Computed values

Calculations on an atomically thin sheet of 4H-tin(IV) sulfide (P6₃mc) (2-layer slab) with PBE+D3 yield an electron affinity of 5.5 eV. Experimentally, SnS2 (P-3m1) has an electron affinity of 4.16 eV (single crystal, 300 K, slight surface contamination, possible band bending, XPS and IPES).

With PBE, we obtain for Hg2ZnSeTe2 (I-4m2) a formation energy of -0.3 eV per atom.

With PET-OMAD-S (machine-learned potential), we obtain for Al₃As₄In (Amm2) a volume of 24 Å³ per atom.

Calculations on the (001) surface plane of B1 lithium chloride (7.7 Å thick film) with HSE06@PBE yield a calculated smallest direct gap of 7.111 eV. Measurements on bulk LiCl (Fm-3m) find a band gap of 9.4 eV.

Calculations on a film with its surfaces parallel to the (110) planes of AlN (aluminum nitride) (approx. thickness 11 Å, Ga instead of the outermost Al) with HSE06 yield a calculated band gap of 3.7 eV.

Calculations on HfPb₄S₁₂Zr₃ (Pm) with WC yield a mean electron effective mass of 0.69 electron masses.

Calculations on the (010) surface of MgZn2O3 (Imm2) (9.7 Å film) with PBE yield an electron affinity of 4.3 eV.

Calculations on a sheet of Nb2W3S5Se5 (Cm) (1 layer) with PET-MAD-S 1.6 (machine-learned potential) (remark: doubtful: it includes the strain energy of another functional's geometry) yield a cleavage energy of 0.0 J/m².

Calculations on CN₃Ta₂W₂ (P3m1) with MACE-MPA-0 (machine-learned potential) yield a lowest optical phonon at the zone centre (negative if imaginary) of 66.73 cm⁻¹.

With LDA, we obtain for Mo3ReS8 (Pmm2) (remark: doubtful: the average over energy may be far from the value at the Fermi level itself, and can even change the other way) a density of states within about 0.4 eV of the Fermi level of 0.277 states/eV per atom.

With LDA, we obtain for the neutral Pb vacancy (V_Pb) in PbTe (lead(II) telluride) (I4/mmm) ((001)-oriented, in-plane biaxial strain of +1%, supercell size 32 atoms) (remark: doubtful) a net spin moment of the cell of 0.000 μB.

Calculations on the (110) surface plane of fcc copper (7.6 Å thick film) with PBE yield a density of states within about 0.2 eV of the Fermi level of 0.329 states/eV per atom.

With PBE, we obtain for the (10-10) surface plane of Br₂Cs₃I₂Rb (R-3m) (4.5 Å thick film) an ionization potential of 2.9 eV.

Calculations on GeO₈SnTi₂ (Immm) with HSE06 yield a calculated band gap of 3.2 eV.

With HSE06@PBE, we obtain for a S-on-N substitution (S_N) (site 2 of 2) in BN (boron nitride) (P-6m2) (substituted fraction x = 1/18) a calculated widest gap near the Fermi level of 3.591 eV, a calculated gap between filled and empty levels of 1.043 eV, a net spin moment of the cell of 1 μB and a largest spin moment on one atom of 0.059 μB. Experimentally, undoped BN (P-6m2) has an optical gap of 6.04 eV (deep-UV cryogenic micro-photoluminescence of the exciton).

With r2SCAN, we obtain for the (11-20) surface plane of CoCu₂Ru (P3m1) (7.7 Å thick film) a net magnetic moment of 0.7 μB per atom.

Calculations on a S-on-N substitution (S_N) (site 3 of 4) in MoN₂W (P3m1) (substituted fraction x = 1/16) with PBEsol yield a lattice constant a of 2.858 Å, a lattice constant c of 11.50 Å, a mean distance from the doped site to its 6 nearest neighbours of 2.290 Å and a change in volume per atom of 2.707 %.

Calculations on the (001) surface plane of SnF₂ (tin(II) fluoride) (P4₁2₁2) (8.5 Å thick film) with PBEsol yield an ionization potential of 6.0 eV.

With PET-OMAD-S (machine-learned potential), we obtain for Cd₄Mg₂SSe₅ (P3m1) a volume of 27 Å³ per atom.

Calculations on CaYScTe2Se2 (P2/m) with PBE yield a hole mass (harmonic mean over directions) of 0.275 m_e.

Calculations on Al₃GaO₆ (R-3) with PBE0@PBE yield a calculated smallest direct gap of 7.346 eV. Experiment gives Al3GaO6 (alloy, R-3c) a band gap of 7.88 eV (film, XPS energy-loss onset).

Calculations on a sheet of Bi3SbTe6 (Cm) (1 layer) with r2SCAN+D3(BJ) yield a cleavage energy of 0.3 J/m².

Calculations on the neutral Mo vacancy (V_Mo) (site 1 of 4) in Mo₂SeTe₃ (P3m1) (supercell size: 36 atoms) with rVV10 (remark: doubtful) yield a net spin moment of the cell of 0.496 μB and a largest spin moment on one atom of 0.039 μB.

With HSE06, we obtain for Li₂NbO₆Ta (C2) (remark: doubtful: it includes the strain energy of another functional's geometry) an energy of mixing from LiNbO3 and LiTaO3 in the C2/m structure of 0.787 meV/atom.

Calculations on a neutral H interstitial in Y2TaNbO8 (C2) (24-atom cell) with LDA yield a net spin moment of the cell of 1 μB and a largest spin moment on one atom of 0.644 μB.

Calculations on neutral W on the Si site (W_Si) (next to 3 Mo, 5 Si and 2 W) in MoSi₆W₂ (C222) (36-atom supercell, elemental reference states) with MACE-MPA-0 (machine-learned potential) yield a formation energy of 2.3 eV.

Calculations on the (110) surface plane of rock salt potassium fluoride (15.0 Å thick film) with LDA yield an ionization potential of 5.9 eV. Measurements on KF (Fm-3m) find an ionisation energy of 10.44 eV (photoelectric threshold).

With RPBE, we obtain for Co₉IrRh₂ (P-62m) a density of states within about 0.4 eV of the Fermi level of 1.085 states/eV per atom, a spin polarisation near the Fermi level of -35.06 % and a largest spin moment on one atom of 1.844 μB.

Calculations on As₄LaPd₄Sr (C2/m) with PET-OMat-S (machine-learned potential) (remark: without LO-TO splitting) yield a highest zone-center phonon frequency of 214 cm⁻¹.

Calculations on the (100) surface plane of BaO₄SrTi (I4mm) (5.9 Å thick film) with PBEsol yield a surface energy of 1.1 J/m².

Calculations on the (11-20) surface plane of Al₂CO (aluminum monoxycarbide) (P-6m2) (6.9 Å thick film) with PBE yield an electron affinity of 2.8 eV.

With PBEsol, we obtain for the (11-20) surface plane of C₃Hf₄N (R-3m) (8.2 Å thick film) a density of states within about 0.2 eV of the Fermi level of 0.285 states/eV per atom.